DFT results

r2SCAN+U predicts that Mn<sub>3</sub>Y<sub>2</sub>Sb<sub>3</sub>O<sub>14</sub> (C2/m) has a volume per atom of 12 A^3/atom.

DFT-r2SCAN predicts that Al<sub>3</sub>Au<sub>4</sub>Mg<sub>2</sub> (Cmce) has a volume per atom of 18 A^3/atom.

r2SCAN+U+rVV10 predicts that Tl2PbMnCl6 (P-1) has a volume per atom of 28 A^3/atom.

DFT-r2SCAN gives Cr<sub>3</sub>GeN (P-4m2) a volume per atom of 13 A^3/atom. Experiment gives Cr3GeN (P-421m) a volume of 11.59 Å³/atom (diffraction).

DFT-r2SCAN gives Zn<sub>6</sub>BaSi<sub>2</sub> (P4/mmm) a volume per atom of 18 A^3/atom.

DFT-r2SCAN predicts that AgYYbS<sub>3</sub> (C2/m) has a volume per atom of 22 A^3/atom.

r2SCAN+rVV10 predicts that CuBa (P6<sub>3</sub>/mmc) has a volume per atom of 35 A^3/atom.

DFT-r2SCAN predicts that Mn<sub>11</sub>HfB (P1) has a volume per atom of 13 A^3/atom.

DFT-r2SCAN gives TaW4Mo (P-3m1) a volume per atom of 16 A^3/atom.

r2SCAN+rVV10 predicts that BaLiAs<sub>2</sub> (Pnma) has a volume per atom of 25 A^3/atom.

DFT-r2SCAN predicts that Ti<sub>2</sub>N (R-3m) has a volume per atom of 12 A^3/atom. In the lab, Ti2N (I41/amd) shows a volume of 12.58 Å³/atom (diffraction).

DFT-r2SCAN gives Zn<sub>5</sub>Ag<sub>5</sub>Sr<sub>2</sub> (Pmmm) a volume per atom of 20 A^3/atom.